AlPO4 (aluminum phosphate) (Cmmm) / DFT (r2SCAN) / bulk modulus K 266 GPa; vs experimental value: AlPO4 (berlinite, P3121): bulk modulus = 29.3 GPa (298 K, adiabatic, constant electric field)
Nb3Ru (Pm-3n) / DFT (r2SCAN) / bulk modulus K 218 GPa
tetragonal cesium azide / DFT (r2SCAN) / bulk modulus K 18 GPa; vs experimental value: bulk modulus = 18 GPa (powder, 295 K, synchrotron XRD in a diamond anvil cell)
YTh3Cr8Al6C6 (Cm) / DFT (r2SCAN) / bulk modulus K 122 GPa
ScIr3B2 (P6/mmm) / DFT (r2SCAN) / bulk modulus K 273 GPa
NiFe3O5F (C2) / r2SCAN+U / bulk modulus K 192 GPa
V3As2O9 (P21) / r2SCAN+U / bulk modulus K 48 GPa
BiInTe2 (R-3m) / r2SCAN+rVV10 / bulk modulus K 37 GPa
ScF3 (P6322) / DFT (r2SCAN) / bulk modulus K 25 GPa; vs experimental value: ScF3 (Pm-3m): bulk modulus = 60 GPa (powder, high-pressure diffraction in silicone oil)
BaLa2MoO6 (P21) / DFT (r2SCAN) / bulk modulus K 138 GPa
Pb3SnTe4 (P4/mmm) / r2SCAN+rVV10 / bulk modulus K 45 GPa
LiY2Cr3O6(CO3)2 (P-1) / DFT (r2SCAN) / bulk modulus K 79 GPa
Rb3Cr2Se4 (C2/c) / r2SCAN+rVV10 / bulk modulus K 24 GPa
Ni2Cu (Immm) / DFT (r2SCAN) / bulk modulus K 198 GPa
Cu4FeTiO6 (P1) / r2SCAN+U / bulk modulus K 145 GPa
V3SeF7 (C2/c) / r2SCAN+U / bulk modulus K 62 GPa
Hf3ZrCrFeAl6 (Pm) / DFT (r2SCAN) / bulk modulus K 125 GPa
BaCuScTe3 (Cmcm) / r2SCAN+rVV10 / bulk modulus K 45 GPa
YAlB4 (Pbam) / DFT (r2SCAN) / bulk modulus K 182 GPa
Fe6Be6Al (R-3m) / DFT (r2SCAN) / bulk modulus K 146 GPa
Li2CuVO4 (Pmn21) / r2SCAN+U / bulk modulus K 86 GPa
KTlBiF6 (P31c) / DFT (r2SCAN) / bulk modulus K 44 GPa
Mg12Cd2Zn4Ni3O21 (P-3m1) / r2SCAN+U / bulk modulus K 175 GPa
Mg3CoAl2O8 (C2/m) / r2SCAN+U / bulk modulus K 180 GPa